Computed values

crystal  space group  lab value  theory  Hill-averaged Poisson ratio  vL (polycrystal) [km s⁻¹]  speed of sound (shear waves, polycrystal) [km s⁻¹]  Debye characteristic temperature from elastic data [K]
Cs3H6Ir  No. 225  -  PBEsol  0.270  2.729  1.532  193.7
Cr3Si-type Mo3Si  -  Debye temperature 560 K (polycrystal, calorimetric, low-temperature specific heat)  HSE06  0.272  7.224  4.041  551.2